C6H11AuCl2S3 (P212121): theory against experiment

Volume: calculated: r²SCAN+D3(BJ)-ATM 12.2 Å³/atom; PET-OMat-S+D3(BJ) (machine-learned potential) 12.07 Å³/atom; optB88-vdW 12.29 Å³/atom; rVV10 12.15 Å³/atom; HSE06+D3 12.58 Å³/atom | experiment: 12.50 Å³/atom (173 K, diffraction); 12.47 Å³/atom (173 K, diffraction)